First-principles data

Within WC, tetragonal ordered PdIn₀.₅Al₀.₅ [P4/mmm, No. 123] is found to have an average volume per atom of 15.7 Å³ per atom.
tetragonal VRuCo₂ [P4/mmm, No. 123] was studied in DFT (LDA), where its average volume per atom equals 11.1 Å³ per atom.
tetragonal Au₃In [I4/mmm, No. 139] was studied in DFT-PBEsol, where its average volume per atom equals 17.9 Å³ per atom. Experimentally, Au3In (Pmmn) has a volume of 17.98 Å³/atom (diffraction).
Within r2SCAN+rVV10, Mg2SiGeSb4 [I-4] is found to have an average volume per atom of 30.5 Å³ per atom.
trigonal Sn₂GeS₃Se₃ [P3m1, No. 156] was studied in HSE06+D3(BJ), where its average volume per atom equals 22.1 Å³ per atom.
Ti2AlAg [P4/mmm] was studied in DFT-PBEsol, where its average volume per atom equals 16.0 Å³ per atom.
Within DFT-PBEsol, monoclinic MnReIr₁₀ [C2/m, No. 12] (remark: doubtful: it relaxed to a cell whose proportions differ from the given one's by over 8%) is found to have an average volume per atom of 13.9 Å³ per atom.
cubic LiHfRhSi [F4̄3m, No. 216] was studied in DFT-r2SCAN, where its average volume per atom equals 14.3 Å³ per atom.
trigonal Ti₅TaAl₂C₄ [P3̄m1, No. 164] was studied in DFT-PBEsol, where its average volume per atom equals 12.6 Å³ per atom.
orthorhombic ordered AlP₀.₇₅Sb₀.₂₅ [Amm2, No. 38] (-1.2% uniaxial strain along [100]) was studied in DFT-r2SCAN, where its average volume per atom equals 22.4 Å³ per atom.
Within DFT-HSE06, trigonal TiTaGaC [P3̄m1, No. 164] (-3% biaxial strain in the (0001) plane) is found to have an average volume per atom of 13.2 Å³ per atom.
monoclinic RaSnCl₅F [Cm, No. 8] was studied in DFT-r2SCAN, where its average volume per atom equals 27.2 Å³ per atom.
trigonal CdMgSSe [P3m1, No. 156] was studied in r2SCAN+D3(BJ), where its average volume per atom equals 25.4 Å³ per atom.
Within DFT (LDA), hexagonal Y₃CuAl₅ [P6̄2m, No. 189] is found to have an average volume per atom of 19.3 Å³ per atom.
tetragonal PbGaAlO₄ [P4/nbm, No. 125] was studied in DFT-r2SCAN, where its average volume per atom equals 14.7 Å³ per atom.
tetragonal SnCdSeTe [P4mm, No. 99] was studied in PET-OMAD-S (machine-learned potential), where its average volume per atom equals 27.0 Å³ per atom.